Calculated properties

Sc3Cu4 (I4/mmm) was studied in HSE03, where its density of states within about 0.2 eV of the Fermi energy equals 0.434 states/eV per atom, its spin polarization P close to the Fermi level equals 22.26 % and its largest on-site spin moment equals 0.327 μ_B.

Within rVV10, C28H22O2S4 (P2_1/c) (at 1.5 GPa) (remark: doubtful: two programs disagree under rVV10) is found to have a conduction-band effective mass of 1.95 mₑ.

Within HSE06 hybrid DFT, Nb3MoAl4 (Amm2) is found to have a calculated bandgap of 0.00 eV.

Al3BNP3 (Cm) was studied in r2SCAN meta-GGA, where its conduction-band effective mass equals 0.24 mₑ.

Within vdW-DF-cx, ZrTa3Si3Ge (Pm) is found to have a density of states within about 0.2 eV of the Fermi energy of 0.543 states/eV per atom.

Within HSE06@PBE, a 2D form of Sb2SeS2 (-1.5% biaxial strain in its plane) is found to have a calculated bandgap of 1.66 eV.

epsilon-Pu was studied in r2SCAN meta-GGA (remark: not the ground state), where its volume per atom equals 28.6 Å^3/atom. Measurements on Pu (P21/m) find a volume of 20.04 Å³/atom (diffraction).

HfZrWSe6 (P312) was studied in r2SCAN+rVV10, where its theoretical density equals 7.295 g/cm^3, its mean nearest-neighbour distance equals 2.594 Å, its lattice constant a equals 6.257 Å, its c equals 6.227 Å and its mean bond length between the W site and its 6 nearest neighbours equals 2.574 Å.

Within r2SCAN meta-GGA, Pb5Si4C3 (Pm) (at 0.5 GPa) is found to have a density of states within about 0.4 eV of the Fermi energy of 0.247 states/eV per atom.

Ca3AlNSb2 (Immm) was studied in HSE06 hybrid DFT (remark: doubtful: it includes the strain energy of another functional's geometry), where its E_form equals -0.92 eV/atom.

WSb2 (Pa-3) was studied in WC (remark: doubtful: it includes the strain energy of another functional's geometry), where its ΔE (vs. Pnnm phase) equals 441.3 meV atom⁻¹.

Within MVS, CdZn5Se2Te4 (P3m1) is found to have a directionally averaged hole effective mass (harmonic mean) of 0.462 mₑ.